DFT results

SiO<sub>5</sub>S (No. 15) was studied in DFT (PBE), where its density equals 3.17 g/cm³, its energy above competing phases equals 111 meV/atom and its cohesive energy equals 5.00 eV/atom.

Be<sub>2</sub>KCsO<sub>3</sub> (No. 8) was studied in r2SCAN+rVV10, where its density equals 3.46 g/cm³ and its cohesive energy equals 4.87 eV/atom.

cristobalite-type phosphorus oxynitride (No. 24) was studied in r2SCAN meta-GGA, where its energy of formation equals -1.3 eV per atom. Measurements on PON (alloy, I-42d) find a formation enthalpy of -371.7 kJ/mol (298 K, high-temperature solution calorimetry in sodium molybdate melt).

Within DFT (PBE), Lu<sub>4</sub>O<sub>11</sub>P<sub>2</sub> (No. 1) is found to have a volume of 12 Å³ per atom.

Within r2SCAN+U, Mn2CrF6 (C2/m) is found to have a net moment of 0.7 μB per atom.

Within r2SCAN+rVV10, Rb3MoOCl4 (P4/mmm) is found to have a density of 3.96 g/cm³, an energy above competing phases of 188 meV/atom, a cohesive energy of 3.75 eV/atom and a states at Fermi level of 0.17 per eV per atom.

HgRb<sub>2</sub>Br<sub>4</sub> (No. 55) was studied in r2SCAN+rVV10, where its density equals 4.62 g/cm³, its energy above competing phases equals 26 meV/atom and its cohesive energy equals 2.56 eV/atom.

GaPd (No. 221) was studied in r2SCAN meta-GGA, where its net moment equals 0.0 μB per atom.

MgLi<sub>2</sub>SiSe<sub>4</sub> (No. 82) was studied in HSE06 hybrid DFT, where its computed least direct gap equals 3.89 eV.

Tl2Ba2W3O12 (P1) was studied in DFT (PBEsol), where its energy of formation equals -2.2 eV per atom.

Within r2SCAN meta-GGA, PmCuGe (P-6m2) is found to have a volume of 21 Å³ per atom.

NH4FeCl3 (Cm) was studied in r2SCAN+rVV10, where its density equals 2.44 g/cm³, its energy above competing phases equals -3 meV/atom and its cohesive energy equals 3.41 eV/atom.